First-principles data

Task: estimate the DFT (PBE) result for La4O4SeS (space group C2/m).
Answer: directionally averaged hole effective mass (harmonic mean) 1.198 m0, highest zone-center phonon frequency of the computed cell 443.4 cm-1 and La$_2$O$_2$S–La$_2$O$_2$Se mixing energy (P-3m1 endmembers as reference) 4.625 meV/atom

Task: estimate the DFT (PBEsol) result for GeSi (space group P-6m2, no. 187) (remark: doubtful: the gap is so narrow that the bands may be inverted).
Answer: directionally averaged hole effective mass (harmonic mean) 0.170 m0

Task: estimate the PBEsol+D3 result for K$_3$AuO (potassium auride oxide) (space group Pm-3m, no. 221) (-1.5% biaxial strain in the (001) plane) (remark: doubtful).
Answer: directionally averaged hole effective mass (harmonic mean) 1.742 m0

Task: estimate the DFT (PBEsol) result for cubic zinc sulfide (at 12 GPa).
Answer: directionally averaged hole effective mass (harmonic mean) 0.363 m0, G$_{Hill}$ 30.81 GPa, Young's modulus (Voigt–Reuss–Hill average) 85.66 GPa, elastic modulus C$_{11}$ 152.9 GPa and elastic modulus C$_{12}$ 118.7 GPa
Experimentally, ZnS (cubic (-43m), F-43m) at ambient pressure has a C12 of 64.8 GPa (single crystal). Experimentally, ZnS (cubic, F-43m) at ambient pressure has a shear modulus of 33 GPa (293 K, polycrystal average from single-crystal data) and a C11 of 107.9 GPa (single crystal, 298 K). Experimentally, ZnS (zincblende, F-43m) at ambient pressure has a hole mass of 0.59 m_e (300 K) and a Young's modulus of 75 GPa.

Q: What does r2SCAN meta-GGA give for LuRbTe$_2$ (space group R-3m, no. 166)?
A: The directionally averaged hole effective mass (harmonic mean) is 0.323 m0.

Task: estimate the DFT-LDA result for AlGaP$_2$ (space group R3m, no. 160).
Answer: directionally averaged hole effective mass (harmonic mean) 0.258 m0

Q: What does DFT (PBEsol) give for AlAs$_4$Ga$_2$In (space group P-4m2, no. 115)?
A: The directionally averaged hole effective mass (harmonic mean) is 0.074 m0, the G$_{Hill}$ is 36.93 GPa, the Young's modulus (Voigt–Reuss–Hill average) is 93.45 GPa, the elastic modulus C$_{11}$ is 122.8 GPa and the elastic modulus C$_{12}$ is 26.36 GPa.

Q: What does LAK give for Li$_8$OSe$_3$ (space group Pm-3m, no. 221) (remark: doubtful)?
A: The directionally averaged hole effective mass (harmonic mean) is 0.950 m0.

Task: estimate the SCAN result for α-germanium telluride (space group R3m, no. 160) (-0.8% biaxial strain in the (0001) plane).
Answer: directionally averaged hole effective mass (harmonic mean) 0.117 m0, strain energy 1.252 meV/atom and avg. in-plane stress (+ = tension) -0.851 GPa
When GeTe (R3m) is measured, the hole mass is 0.3 m_e (2e+20 carriers per cm³, density-of-states).

Q: What does DFT (PBEsol) give for Hg$_2$S$_3$Zn (space group P3m1, no. 156) (remark: doubtful: the gap is so narrow that the bands may be inverted)?
A: The directionally averaged hole effective mass (harmonic mean) is 0.083 m0.

Task: estimate the PBE+D3(BJ) result for zinc-blende boron phosphide (space group F-43m, no. 216) (+1.6% uniaxial strain along [001]).
Answer: directionally averaged hole effective mass (harmonic mean) 0.281 m0, strain energy 2.939 meV/atom and uniaxial normal stress (compression negative) 5.203 GPa

Task: estimate the DFT-LDA result for As$_2$K$_4$Zn (space group R-3m, no. 166) (at 1.5 GPa) (remark: doubtful).
Answer: directionally averaged hole effective mass (harmonic mean) 2.253 m0

Q: What does rSCAN give for C$_2$HfSi (space group P3m1, no. 156) (+2% uniaxial strain along [1-100])?
A: The directionally averaged hole effective mass (harmonic mean) is 1.980 m0, the strain energy is 3.515 meV/atom and the uniaxial normal stress (compression negative) is 4.345 GPa.

Q: What does PBE+D3(BJ) give for zinc-blende boron arsenide?
A: The directionally averaged hole effective mass (harmonic mean) is 0.234 m0.

Q: What does DFT (PBEsol) give for rock-salt calcium selenide (-2% biaxial strain in the (001) plane)?
A: The directionally averaged hole effective mass (harmonic mean) is 0.367 m0, the strain energy is 9.168 meV/atom and the avg. in-plane stress (+ = tension) is -3.005 GPa.

Q: What does DFT (PBEsol) give for AlAs$_2$Ga$_2$P (space group I-4m2, no. 119)?
A: The directionally averaged hole effective mass (harmonic mean) is 0.171 m0, the G$_{Hill}$ is 44.63 GPa, the Young's modulus (Voigt–Reuss–Hill average) is 111.8 GPa, the elastic modulus C$_{11}$ is 143.1 GPa and the elastic modulus C$_{12}$ is 27.53 GPa.

Task: estimate the r2SCAN meta-GGA result for rock-salt zinc oxide (at 12 GPa).
Answer: directionally averaged hole effective mass (harmonic mean) 0.760 m0
Measurements on ZnO (wurtzite, P63mc) at ambient pressure find a hole mass of 0.59 m_e (single value).

Task: estimate the DFT (PBE) result for AlBaGeH (space group P3m1, no. 156) (-2% biaxial strain in the (0001) plane) (remark: doubtful).
Answer: directionally averaged hole effective mass (harmonic mean) 0.236 m0

Q: What does r2SCAN+D3(BJ) give for H$_2$O$_2$Zn (space group P-3m1, no. 164) (remark: doubtful)?
A: The directionally averaged hole effective mass (harmonic mean) is 1.246 m0.

Q: What does revPBE give for rock-salt barium sulfide (space group Fm-3m, no. 225) (-0.75% biaxial strain in the (111) plane)?
A: The directionally averaged hole effective mass (harmonic mean) is 0.600 m0, the strain energy is 0.841 meV/atom and the avg. in-plane stress (+ = tension) is -0.526 GPa.

Q: What does DFT-LDA give for beta-cristobalite silica (space group I-42d, no. 122) (-1% biaxial strain in the (001) plane)?
A: The directionally averaged hole effective mass (harmonic mean) is 3.558 m0, the strain energy is 0.268 meV/atom and the avg. in-plane stress (+ = tension) is -0.326 GPa.

Q: What does DFT-LDA give for hexagonal Li3P (space group P63/mmc) (+1% biaxial strain in the (11-20) plane)?
A: The directionally averaged hole effective mass (harmonic mean) is 0.616 m0.

Q: What does revPBE give for CsBrF$_6$ (cesium hexafluorobromate) (space group R-3, no. 148) (remark: doubtful)?
A: The directionally averaged hole effective mass (harmonic mean) is 4.045 m0.

Q: What does WC give for half-Heusler titanium cobalt antimonide (remark: doubtful)?
A: The directionally averaged hole effective mass (harmonic mean) is 0.759 m0.
Experimentally, it has a hole mass of 0.59 m_e (half-Heusler C1b, single crystal, light holes, ARPES).

Q: What does DFT-LDA give for half-Heusler AsCoZr?
A: The directionally averaged hole effective mass (harmonic mean) is 1.183 m0, the G$_{Hill}$ is 93.05 GPa, the Young's modulus (Voigt–Reuss–Hill average) is 237.7 GPa, the elastic modulus C$_{11}$ is 317.0 GPa and the elastic modulus C$_{12}$ is 108.0 GPa.

Task: estimate the DFT (PBEsol) result for I$_4$KNa$_3$ (space group Pm-3m, no. 221).
Answer: directionally averaged hole effective mass (harmonic mean) 0.791 m0, G$_{Hill}$ 7.99 GPa, Young's modulus (Voigt–Reuss–Hill average) 20.48 GPa, highest zone-center phonon frequency of the computed cell 155.0 cm-1, NaI–KI mixing energy (Fm-3m endmembers as reference) 24.41 meV/atom and isotropic Poisson ratio (VRH) 0.281

Q: What does DFT-LDA give for AlGa$_3$P$_4$ (space group I-42m, no. 121)?
A: The directionally averaged hole effective mass (harmonic mean) is 0.240 m0.

Task: estimate the PBE+rVV10L result for BInPSb (space group R3m, no. 160).
Answer: directionally averaged hole effective mass (harmonic mean) 0.137 m0

Task: estimate the DFT (PBEsol) result for rock-salt SrTe (space group Fm-3m) (+1.2% biaxial strain in the (110) plane).
Answer: directionally averaged hole effective mass (harmonic mean) 0.331 m0, G$_{Hill}$ 21.20 GPa, Young's modulus (Voigt–Reuss–Hill average) 52.49 GPa, strain energy 2.149 meV/atom and avg. in-plane stress (+ = tension) 0.804 GPa

Task: estimate the DFT (PBEsol) result for Te$_2$TlY (space group R-3m, no. 166) (remark: doubtful: the gap is so narrow that the bands may be inverted).
Answer: directionally averaged hole effective mass (harmonic mean) 0.175 m0

Task: estimate the r2SCAN meta-GGA result for LiZnF3 (space group Pm-3m) (remark: doubtful).
Answer: directionally averaged hole effective mass (harmonic mean) 1.295 m0

Q: What does DFT (PBEsol) give for AsGa$_3$P$_2$ (space group P3m1, no. 156)?
A: The directionally averaged hole effective mass (harmonic mean) is 0.165 m0, the G$_{Hill}$ is 49.51 GPa, the Young's modulus (Voigt–Reuss–Hill average) is 122.8 GPa, the elastic modulus C$_{11}$ is 153.3 GPa and the elastic modulus C$_{12}$ is 46.16 GPa.